DFT results

BiCa₈O₂Sb₃ in Amm2; r²SCAN; volumetric mass density 4.239 g/cm3; mean nearest-neighbour (NN) spacing 2.697 angstrom; lattice parameter along the a axis 6.657 angstrom; lattice parameter b 6.657 angstrom; unit-cell edge length c 16.39 angstrom; average distance from Sb to its 9 nearest neighbors 3.299 angstrom
(010) MoP₂ surface in Cmc2₁, slab thickness = 22.3 Å; PET-OMAD-S (machine-learned potential); surface energy per unit area 1.5 J/m²
MoSe₄W in Pmma, isolated sheet, 2-layer slab; HSE06@PBE; calculated E_g^dir 1.816 eV [expt.: bulk MoSe4W (alloy, P63/mmc): smallest direct gap 1.56 eV (optical absorption at room temperature)]
AsGa₃Sb₂ in P3m1, neutral As monovacancy, vs. pure elements, 24 atoms/cell; LAK (remark: doubtful: it includes the strain energy of another functional's geometry); defect formation enthalpy ΔH_f 3.0 eV
SrF2, (110) film, about 8 Å thick, with Pb for the outermost Sr; GGA-PBEsol; IP 6.2 eV
Pt₃S₇SeZr, isolated sheet; PET-OMat-S+D3(BJ) (machine-learned potential) (remark: doubtful: the cell and its end members may not have kept one structure); alloy formation energy referenced to the corresponding Pt₄SeS₇ and Zr₄SeS₇ sheets 59.32 meV/atom
(001) C₃NbTa₂ surface in I4/mmm, slab thickness = 13.3 Å; GGA-PBEsol; surface energy per unit area 1.7 J/m²
O₆SeTe in C2, isolated sheet, 2-layer slab; HSE06@PBE; electron affinity (EA) 6.2 eV
trigonal GeSb₄Te₇, Sb-site Pb (site 1 of 2), substituted fraction x = 1/16; PET-OMAD-S (machine-learned potential) (remark: doubtful: it includes the strain energy of another functional's geometry); energy of substitution -0.4 eV
AgAl₂Pd in Fm3̄m; PET-OMat-S (machine-learned potential); cell volume per atom 15 Å3/atom
(110) Al₂CoCu surface in P4/mmm, slab thickness = 6.1 Å; GGA-PBEsol; mean nearest-neighbour (NN) spacing 2.448 angstrom; z_max − z_min of the slab's atomic positions 4.194 angstrom; separation of the closest pair of atoms 2.369 angstrom
Sc5InN6 in C2/m; GGA-PBE; direction-averaged hole mass m_h (harmonic mean) 0.476 m_e
CuSe in P4/nmm; SevenNet-l3i5 (machine-learned potential) (remark: doubtful: it includes the strain energy of another functional's geometry); E_form -0.1 eV atom⁻¹ [expt.: CuSe (α, P63/mmc): formation enthalpy -39.5 kJ/mol (298.15 K, direct synthesis calorimetry)]
InGaP2 in R-3m, (11-20) surface, 7.5 Å film; r²SCAN; work function φ 4.9 eV
O₆S₂Ti₃Zr in C2/m; MACE-MPA-0+D3(BJ) (machine-learned potential); maximum zone-centre vibrational frequency of the computational cell 724.2 1/cm
S₂ScTl in P6₃/mmc, Sc-site Sn, doped with 12.5% tin; GGA-PBE; lattice parameter along the a axis 3.826 angstrom; unit-cell edge length c 14.99 angstrom; average distance from the dopant site to its 6 nearest neighbors 2.681 angstrom; volume change per atom 1.404 %